First-principles data

1. trigonal Al₂WO₆ in P-31m, under 7.5 GPa pressure: PBEsol volume 9.1 Å³ per atom
2. hcp indium metal: LDA+SOC density of states within about 0.2 eV of the Fermi level 0.454 states/eV per atom, mean Fermi velocity 13.52 10⁵ m/s
3. Heusler ScPd₂Sn: r2SCAN lattice constant a 6.539 Å, density 8.944 g/cm³, mean distance to the nearest neighbour 2.832 Å, shortest distance from Sn to its first shell of neighbours 2.832 Å, longest distance from Sn to its first shell of neighbours 2.832 Å [experimental value: a = 6.502 Å (polycrystal, powder X-ray diffraction)]
4. Sc2AlTl in Fm-3m: PET-OMat-S (machine-learned potential) formation energy -0.29 eV per atom
5. orthorhombic tungstia in Pbcn, under 3 GPa pressure: M08-SO calculated band gap 5.98 eV [experimental value: WO3 (P21/c) at ambient pressure: band gap 2.75 eV]
6. orthorhombic Sn₂Pb₃Si₃ in Cmm2, -1% equibiaxial strain in (001): r2SCAN longest distance from Si to its first shell of neighbours 2.705 Å, strain normal to the (001) plane 0.963 %
7. rhombohedral Ga₂PbBr₆ in R3: r2SCAN+D3(BJ) (remark: without LO-TO splitting) highest zone-center phonon frequency 315 cm⁻¹
8. rhombohedral BaSb₂Al₂O₇ in R32, under uniaxial strain of +2.4% in the [11-20] direction, other dimensions fixed: TPSSh calculated band gap 4.22 eV
9. tetragonal TaVTi₄Ga₂ in I4/mmm, -1% equibiaxial strain in (001): r2SCAN density of states within about 0.2 eV of the Fermi level 1.022 states/eV per atom, spin polarisation near the Fermi level -9.15 %, largest spin moment on one atom 1.940 μB, energy relative to the unstrained cell 0.966 meV/atom, mean in-plane stress, positive in tension -0.720 GPa
10. tetragonal BaMgRh₂N₂ in P4/mmm: PET-OMAD-S (machine-learned potential) formation energy -0.14 eV per atom
11. tetragonal ZrIrIn₅ in P4/mmm: PET-MAD-S 1.6 (machine-learned potential) bulk modulus 79 GPa
12. tetragonal Sc₂Pt₂BiSb in P-4m2: PET-OMAD-S (machine-learned potential) volume 21.6 Å³ per atom